SevenNet-l3i5 (machine-learned potential) gives RbCuO2 in #63 a volume of 20.2 Å³ per atom. When it is measured, the volume is 19.50 Å³/atom (diffraction). PBEsol gives a Sb atom occupying a Ge lattice site (Sb_Ge) in Li2PbGeCl6 in #146 (1 in 4) a substitution energy of 1.70 eV. r2SCAN gives the LaYCo2 (010) surface in #38 (6.0 Å film) a mean distance to the nearest neighbour of 2.421 Å, a distance between the film's outermost nuclei of 4.765 Å and a shortest distance between two atoms of 2.181 Å. r2SCAN predicts that the (010) surface of HgZn4S2Te3 in Cm (6.2 Å film) has an electron affinity of 3.60 eV. PBEsol gives the (111) surface of Sc6In2N in Fm-3m (10.3 Å film) a work function of 3.89 eV. r²SCAN0 gives a neutral Ga vacancy (V_Ga) (site 2 of 3) in Ga3Al3N5P in #6 (24-atom cell) (remark: doubtful) a calculated widest gap near the Fermi level of 1.394 eV and a calculated gap between filled and empty levels of 1.394 eV. r2SCAN predicts that a (100)-oriented film of BaCuGe3 (about 9 Å thick (on the ordered crystal's own axes), with Ag for the outermost Cu) has a work function of 3.56 eV. r2SCAN predicts that Co5NiPt2 in #38 has a volume of 12.1 Å³ per atom. PBEsol+DMFT predicts that the (110) surface of Co4Pt3Pd2Ni in P4/mmm (3.8 Å film) has a largest lasting moment of a d shell in the paramagnet of 1.745 μB, a largest instantaneous moment of a d shell of 1.957 μB and a mass enhancement of the quasiparticles of 4.154. MS-B86bl gives a neutral N interstitial (N_i) in CaNiCuSi2 in #119 (25-atom cell) a density of states within about 0.4 eV of the Fermi level of 0.386 states/eV per atom. PBEsol predicts that a neutral Br vacancy (V_Br) in FrCoBr3 in #194 (30-atom cell) has a density of states within about 0.4 eV of the Fermi level of 0.648 states/eV per atom, a spin polarisation near the Fermi level of -78.17 %, a net spin moment of the cell of 17 μB and a largest spin moment on one atom of 2.334 μB. r2SCAN predicts that a W atom occupying a Ta lattice site (W_Ta) in TaNb2AlB8 in #191 (1 in 4) has a substitution energy of 1.81 eV. r²SCAN+rVV10 predicts that the Hf4Fe (100) surface in #87 (7.7 Å film) has a magnetic moment of 0.15 μB per atom. r2SCAN predicts that a neutral Kr interstitial (Kr_i) in K2ZnO2 in #72 (30-atom cell, from the pure elements) has a formation energy of 2.98 eV. r2SCAN gives GaB4AsP3Sb in #1 (remark: doubtful) an electron effective mass of 0.31 electron masses. PBEsol gives the InGeTe2 (11-20) surface in #166 (4.3 Å film) a work function of 4.34 eV. HISS gives In5GaTeSe5 in #8 a calculated band gap of 1.47 eV. HSE06 predicts that GeSi5 in #13 has a calculated band gap of 1.08 eV. r2SCAN gives CeY3S6 in #11 a largest spin moment on one atom of 0.969 μB. r²SCAN+D3(BJ) predicts that the Cu6Zn (10-11) surface in #148 (4.2 Å film) has a surface energy of 2.34 J/m². PBEsol predicts that AcCuF6 in #166 has a shear modulus (Hill average) of 43.39 GPa, a Young's modulus (Hill average) of 114.6 GPa, an elastic constant C11 of 156.0 GPa, an elastic constant C12 of 78.50 GPa, an elastic constant C13 of 69.31 GPa and an elastic constant C33 of 219.5 GPa. SG4 predicts that the (11-20) surface of MgLaCu2Ga2 in P-3m1 (8.5 Å film) (remark: doubtful: it includes the strain energy of another functional's geometry) has a surface energy of 1.29 J/m². PBEsol gives Ir8Co in #139 a calculated band gap of 0.00 eV. HSE06 predicts that the Mg2La8In (110) surface in #12 (10.4 Å film) has a density of states within about 0.2 eV of the Fermi level of 1.030 states/eV per atom.